DFT results

crystal; space group; case; functional; result; lab value
SrLi6Zn4; P-6m2; -; PBEsol; volume 18.9 Å³/atom; -
InGa5Te3Se3; Cm, #8; pressurized to 1.5 GPa; HSE06+D3(BJ); computed band gap 1.55 eV; -
HfReSe3Te; P3m1, #156; -; rVV10; net moment 0.15 μB/atom; -
TiSe (titanium(II) selenide); Pnma, #62; -0.8% axial strain in the [001] direction; PET-OMat-S (machine-learned potential); volume 17.5 Å³/atom; unstrained TiSe (Pnma): volume = 17.56 Å³/atom (diffraction)